{"compound": "antifluorite Na2Te", "method": "HSE06", "calculated band gap [eV]": 3.05}
{"compound": "HfZr2Nb2N5", "space_group": "R3m", "method": "PBE", "remark": "without LO-TO splitting", "highest-frequency Γ mode without LO–TO splitting [cm⁻¹]": 520}
{"compound": "lonsdaleite (C)", "space_group": "P63/mmc", "system": "+2% biaxial strain in the (0001) plane", "method": "SCC-DFTB (tight binding)", "remark": "without LO-TO splitting", "highest-frequency Γ mode without LO–TO splitting [cm⁻¹]": 1345, "lab value": "unstrained C (diamond, Fd-3m): highest zone-centre phonon 1332 cm⁻¹ (single crystal, Raman)"}
{"compound": "InAuSTe", "space_group": "R3m", "method": "revTPSS", "electronic DOS in a window of about ±0.2 eV centered on the Fermi energy [states/eV per atom]": 0.072}
{"compound": "TiHf2VSi4", "space_group": "Pmmm", "method": "RPBE", "remark": "doubtful: it includes the strain energy of another functional's geometry", "ΔH_f [eV/atom]": -0.34}
{"compound": "NiS", "space_group": "P42/mmc", "method": "LDA", "atomic volume [Å³/atom]": 14.8, "lab value": "NiS (R3m): volume 14.02 Å³/atom (diffraction)"}
{"compound": "In2B3As5", "space_group": "Fmm2", "system": "at 0.5 GPa", "method": "rev-vdW-DF2", "atomic volume [Å³/atom]": 19.1}
{"compound": "Zn4Mn", "space_group": "Im-3m", "system": "+2% uniaxial strain along [001]", "method": "PW91", "remark": "not the ground state", "magnetic moment [μB/atom]": 0.00}
{"compound": "CaPbZr2O6", "space_group": "Pmm2", "method": "mBJ", "harmonic average of the effective mass of holes over crystal directions [m0]": 2.748}
{"compound": "ordered Sn0.5Ge0.5S1.75Se0.25", "space_group": "P3m1", "method": "PBE+D3(BJ)", "unit-cell edge length a [Å]": 3.562, "length of lattice vector c [Å]": 23.21, "density ρ [g/cm^3]": 4.466, "avg. NN distance r_NN [Å]": 2.518, "minimum first-shell distance around Sn [Å]": 2.554, "largest Sn–ligand distance in the first coordination shell [Å]": 2.665}
{"compound": "ordered InTe0.375Se0.375S0.25", "space_group": "P3m1", "method": "LDA", "atomic volume [Å³/atom]": 29.8}
{"compound": "AlIn5P6", "space_group": "P-4m2", "method": "PET-MAD-S 1.6 (machine-learned potential)", "ΔH_f [eV/atom]": -0.42}
{"compound": "Li3Al2Bi2", "space_group": "C2/m", "method": "SevenNet-0 (machine-learned potential)", "atomic volume [Å³/atom]": 23.5}
{"compound": "anatase-type ZrO2", "method": "PBE", "ΔH_f [eV/atom]": -3.43, "lab value": "ZrO2 (baddeleyite, P21/c): formation enthalpy -258.2 kcal/mol"}
{"compound": "Al3Ag", "space_group": "P4/mmm", "method": "EAM (force field)", "lowest zone-center optical phonon frequency (negative if imaginary) [cm⁻¹]": 95.29}
{"compound": "ordered LaSc0.5Al0.5N2", "space_group": "R3m", "method": "WC", "calculated direct gap E_g,dir [eV]": 0.234}
{"compound": "PtCo3Si4", "space_group": "R3", "method": "LDA", "electronic DOS in a window of about ±0.2 eV centered on the Fermi energy [states/eV per atom]": 0.428}
{"compound": "CrDyB2", "space_group": "Imma", "method": "PBE", "unit-cell edge length a [Å]": 4.030, "lattice parameter b [Å]": 5.220, "length of lattice vector c [Å]": 10.14}
{"compound": "AuPd", "space_group": "R-3m", "system": "-0.5% biaxial strain in the (0001) plane", "method": "vdW-DF-cx", "electronic DOS in a window of about ±0.2 eV centered on the Fermi energy [states/eV per atom]": 0.603, "mean magnitude of the group velocity on the Fermi surface [10⁵ m/s]": 5.410, "total energy per atom referenced to zero strain [meV/atom]": 0.659, "⟨σ_∥⟩ (tension positive) [GPa]": -1.337}
{"compound": "SnFe3", "space_group": "P63/mmc", "system": "spins ferromagnetic", "method": "WC", "remark": "doubtful: it includes the strain energy of another functional's geometry", "ΔH_f [eV/atom]": 0.01}
{"compound": "AlN", "space_group": "P-6m2", "method": "PBE", "ΔH_f [eV/atom]": -0.59, "lab value": "AlN (P63mc): formation enthalpy -76.47 kcal/mol (single crystal, 298.15 K, direct nitridation calorimetry)"}
{"compound": "PbCdSeTe", "space_group": "R3m", "system": "+2.4% biaxial strain in the (10-10) plane, other dimensions held", "method": "PBE", "avg. NN distance r_NN [Å]": 3.018, "minimum first-shell distance around Te [Å]": 3.065, "largest Te–ligand distance in the first coordination shell [Å]": 3.309}
{"compound": "ordered In0.4Ga0.6P", "space_group": "R3m", "system": "at 4 GPa", "method": "PET-OMAD-S (machine-learned potential)", "lowest zone-center optical phonon frequency (negative if imaginary) [cm⁻¹]": 37.71}
{"compound": "NaVO2S", "space_group": "P4/mmm", "system": "on the lattice of NaTaO2S", "method": "r²SCAN", "maximum local spin moment [Bohr magnetons]": 0.228}